According to r2SCAN, Ca3Ni3Ga [Cmcm] has an unscreened plasma energy of the conduction electrons of 3.28 eV, a smallest eigenvalue of the unscreened plasma frequency tensor of 2.15 eV, a lowest plasmon energy of 11.44 eV, a negative of the ratio of the real to the imaginary part of the permittivity at 633 nm of 0.37, a solar absorptivity of the opaque material of 40 % and a visible light transmittance of a 10 nm film of 34 %.

At the r2SCAN level, BaPtGa [P2<sub>1</sub>3, No. 198] shows an unscreened plasma energy of the conduction electrons of 3.17 eV, a lowest plasmon energy of 10.06 eV, a solar absorptivity of the opaque material of 54 %, a visible light transmittance of a 10 nm film of 29 % and a mean interband ε″ (800–2500 nm) of 16.

According to r2SCAN, Ca<sub>3</sub>Ni<sub>3</sub>In [Cmcm, No. 63] has an unscreened plasma energy of the conduction electrons of 3.24 eV, a smallest eigenvalue of the unscreened plasma frequency tensor of 2.47 eV, a lowest plasmon energy of 11.03 eV, a negative of the ratio of the real to the imaginary part of the permittivity at 633 nm of 0.34, a solar absorptivity of the opaque material of 40 % and a visible light transmittance of a 10 nm film of 32 %.

At the r2SCAN level, CaZrZn [I4/mmm, No. 139] shows an unscreened plasma energy of the conduction electrons of 3.15 eV, a smallest eigenvalue of the unscreened plasma frequency tensor of 1.43 eV, a lowest plasmon energy of 12.82 eV, a negative of the ratio of the real to the imaginary part of the permittivity at 633 nm of 0.36, a solar absorptivity of the opaque material of 42 % and a visible light transmittance of a 10 nm film of 30 %.

According to r2SCAN, RuBe2 [P63/mmc] has an unscreened plasma energy of the conduction electrons of 4.14 eV, a negative of the ratio of the real to the imaginary part of the permittivity at 633 nm of 0.24, a solar absorptivity of the opaque material of 35 %, a visible light transmittance of a 10 nm film of 15 % and a mean interband ε″ (800–2500 nm) of 54.

According to r2SCAN+rVV10, Cu<sub>5</sub>SeS<sub>2</sub> [I4/mmm, No. 139] has an unscreened plasma energy of the conduction electrons of 2.95 eV, a smallest eigenvalue of the unscreened plasma frequency tensor of 1.44 eV, a lowest plasmon energy of 1.21 eV, a photon-energy span of the clear window above the plasmon of 0.26 eV, a solar absorptivity of the opaque material of 63 % and a visible light transmittance of a 10 nm film of 47 %.

At the r2SCAN level, Sc3PdIn3Ge2 [P-62m] shows an unscreened plasma energy of the conduction electrons of 3.04 eV, a smallest eigenvalue of the unscreened plasma frequency tensor of 2.49 eV, a lowest plasmon energy of 13.88 eV, a solar absorptivity of the opaque material of 47 %, a visible light transmittance of a 10 nm film of 20 % and a width of the hyperbolic region of 0.00 eV.

At the r2SCAN level, SrNiPdBi<sub>2</sub> [P2<sub>1</sub>/m, No. 11] shows an unscreened plasma energy of the conduction electrons of 3.81 eV, a smallest eigenvalue of the unscreened plasma frequency tensor of 2.69 eV, a lowest plasmon energy of 13.15 eV, a negative of the ratio of the real to the imaginary part of the permittivity at 633 nm of 0.57, a solar absorptivity of the opaque material of 41 % and a visible light transmittance of a 10 nm film of 52 %.

At the r2SCAN level, CaPdGe2 [Immm] shows an unscreened plasma energy of the conduction electrons of 3.44 eV, a smallest eigenvalue of the unscreened plasma frequency tensor of 2.13 eV, a lowest plasmon energy of 14.50 eV, a negative of the ratio of the real to the imaginary part of the permittivity at 633 nm of 0.23, a solar absorptivity of the opaque material of 43 % and a visible light transmittance of a 10 nm film of 31 %.

At the r2SCAN level, Ag<sub>3</sub>GaAl<sub>6</sub> [P-3m1, No. 164] shows an unscreened plasma energy of the conduction electrons of 7.68 eV, a smallest eigenvalue of the unscreened plasma frequency tensor of 6.32 eV, a lowest plasmon energy of 13.03 eV, a negative of the ratio of the real to the imaginary part of the permittivity at 633 nm of 1.3, a solar absorptivity of the opaque material of 15 % and a visible light transmittance of a 10 nm film of 11 %.

At the r2SCAN level, NbN [P-62m, No. 189] shows an unscreened plasma energy of the conduction electrons of 3.07 eV, a smallest eigenvalue of the unscreened plasma frequency tensor of 2.99 eV, a lowest plasmon energy of 15.31 eV, a threshold photon energy ħω_ib for interband absorption of 0.64 eV, a solar absorptivity of the opaque material of 53 % and a visible light transmittance of a 10 nm film of 26 %. In experiments on NbN (Fm-3m), the plasma energy is 9.15 eV (film, Drude-Lorentz fit to a published dielectric function).

According to r2SCAN, Cu<sub>2</sub>SF [R-3m, No. 166] has an unscreened plasma energy of the conduction electrons of 3.29 eV, a smallest eigenvalue of the unscreened plasma frequency tensor of 2.32 eV, a lowest plasmon energy of 1.79 eV, a photon-energy span of the clear window above the plasmon of 0.24 eV, a solar absorptivity of the opaque material of 59 % and a visible light transmittance of a 10 nm film of 70 %.